DFT results

β-indium monoselenide, Nb incorporated on the In sublattice, 1 in every 16 substituted by HSE06+D3(BJ) → calculated width of the largest electronic gap close to E_F 1.125 eV, calculated energy separation between the highest filled and lowest empty states 1.125 eV, net μ_spin per cell 2 μ_B, maximum atom-resolved spin moment 1.321 μ_B; vs experimental value: undoped InSe (P63/mmc): band gap = 1.34 eV (single crystal, 17 K, optical absorption edge)
Mn3Fe3Co2Ni2 (space group P4mm) by DFT-r2SCAN (remark: doubtful: it includes the strain energy of another functional's geometry) → formation energy 0.19 eV atom⁻¹
Zr4Mg5 (space group I4/mmm, no. 139) by DFT-HSE06 → formation energy 0.01 eV atom⁻¹
SnHfS2Te2 (space group P3m1, no. 156), neutral missing S atom (next to 3 Hf), 24-atom simulation cell, with respect to the elemental phases by HSE06+D3(BJ) (remark: doubtful: it includes the strain energy of another functional's geometry) → defect formation enthalpy ΔH_f 5.12 eV
germanium telluride (GeTe) (space group P3m1, no. 156), 2D form, 1 ML by DFT-r2SCAN (remark: doubtful) → EA 3.47 eV; vs experimental value: GeTe (R3m): electron affinity = 4.2 eV (2e+20 carriers per cm³, from Al-Al2O3-GeTe junction, tunnelling)
BaSrF2, (11-20) film, about 9 Å thick (on the ordered crystal's own axes), with Mg for the outermost Ba by DFT-PBEsol → N(E) within ~0.2 eV of E_F 0.403 states/eV per atom
TaNiTe2 (space group Pmna), sheet, 2 layers by HSE06+D3(BJ) → vacuum work function 4.44 eV
AuK2AsS4 (space group P2_1/m, no. 11), neutral missing K atom (6-fold site), 32-atom simulation cell, with respect to the elemental phases by r2SCAN+D4 → defect formation enthalpy ΔH_f 3.90 eV